Calculated properties

## B32 LiIn
r2SCANh results
energy of formation: -0.38 eV per atom

## B33 ZrPt
r²SCAN results
energy of formation: -1.22 eV per atom
expt.: formation enthalpy = -190 kJ/mol

## Cu1 Nb2 Se12 Tl3 (P2$_{1}$/c, no. 14)
PBE results
remark: it relaxed far from the starting structure
energy of formation: -0.47 eV per atom

## B3 Cd4 Lu1 O10 (Cm, no. 8)
vdW-DF-cx results
energy of formation: -2.09 eV per atom

## SrZrO3 (Pnma)
B3LYP results
energy of formation: -3.61 eV per atom
expt.: formation enthalpy = -1767.3 kJ/mol (298 K)

## Ho1 Rh1 (Pm-3m, no. 221)
r2SCAN0 results
energy of formation: -1.18 eV per atom
expt.: formation enthalpy = -174 kJ/mol (298 K, high temperature calorimetry)

## Ba2 In1 Se5 Y1 (Cmc2$_{1}$, no. 36)
PBE0 results
energy of formation: -1.88 eV per atom

## lanthanum ferrite perovskite (Pnma, no. 62)
HSE06+D3 results
energy of formation: -2.81 eV per atom
expt.: formation enthalpy = -2.848 eV/atom (298 K)

## spinel zinc chromite
r2SCANh results
energy of formation: -2.35 eV per atom
expt.: formation enthalpy = -1548.1 kJ/mol (298 K)

## seligmannite (PbCuAsS$_{3}$)
r2SCANh results
energy of formation: -0.42 eV per atom

## Cs2HgSn3Se8 (P212121)
r²SCAN results
energy of formation: -0.73 eV per atom

## N3 P1 Zn2 (Cmc2$_{1}$, no. 36)
PBE0 results
energy of formation: -0.48 eV per atom

## O21 Se6 Sr4 V2 (Fdd2, no. 43)
LDA results
energy of formation: -2.06 eV per atom

## Eu1 Pd2 Si2 (I4/mmm, no. 139)
PBE+D3 results
energy of formation: -0.88 eV per atom

## Co1 Ge3 La1 (I4mm, no. 107)
r2SCANh results
energy of formation: -0.52 eV per atom

## hexaindium heptasulfide (In$_{6}$S$_{7}$) (P2$_{1}$/m, no. 11)
HSE06 results
energy of formation: -0.62 eV per atom

## FeB-type lanthanum monosilicide
AM05 results
energy of formation: -0.78 eV per atom
expt.: formation enthalpy = -130 kJ/mol, or -0.65 eV/atom (298 K)

## Cu2ZnGeSe4 (I-4)
PBE results
energy of formation: -0.36 eV per atom

## sodium telluride (Na$_{2}$Te) (Fm-3m, no. 225)
revTPSS results
energy of formation: -0.99 eV per atom
expt.: formation enthalpy = -351.3 kJ/mol (298 K)

## delafossite CuAlO2 (R-3m)
revPBE+D3 results
energy of formation: -1.97 eV per atom

## D024 ZrPd$_{3}$ (P6$_{3}$/mmc, no. 194)
r2SCAN-L results
energy of formation: -0.79 eV per atom
expt.: formation enthalpy = -337.6 kJ/mol (powder, direct synthesis calorimetry)

## rock-salt MgS (Fm-3m)
vdW-DF2 results
energy of formation: -1.63 eV per atom
expt.: formation enthalpy = -346 kJ/mol (298.15 K)

## potassium magnesium carbonate (K$_{2}$Mg(CO$_{3}$)$_{2}$) (R-3m, no. 166)
optB86b-vdW results
energy of formation: -2.05 eV per atom

## rock-salt HfN (Fm-3m)
optB88-vdW results
energy of formation: -1.90 eV per atom
expt.: formation enthalpy = -369.4 kJ/mol (NaCl type)

## sphalerite (zinc sulfide)
r2SCAN0 results
energy of formation: -1.09 eV per atom
expt.: formation enthalpy = -203 kJ/mol (β)

## perovskite YTiO$_{3}$ (Pnma, no. 62)
SCAN results
energy of formation: -3.57 eV per atom

## monazite-type strontium selenate
vdW-DF3-opt2 results
energy of formation: -1.82 eV per atom
expt.: formation enthalpy = -1143 kJ/mol (298 K)

## BiPS4 (Ibca)
OFR2 results
energy of formation: -0.33 eV per atom

## FeSi-type osmium monosilicide
PBEsol results
energy of formation: -0.41 eV per atom
expt.: formation enthalpy = -65.2 kJ/mol (298 K)

## hexagonal InGaO$_{3}$ (P6$_{3}$/mmc, no. 194)
r2SCAN+D3 results
energy of formation: -2.01 eV per atom

## As1 K3 S11 Ta2 (Cc, no. 9)
B3LYP results
remark: it relaxed far from the starting structure
energy of formation: -0.97 eV per atom

## cubic Laves phase LuAl$_{2}$
HSEsol results
energy of formation: -0.54 eV per atom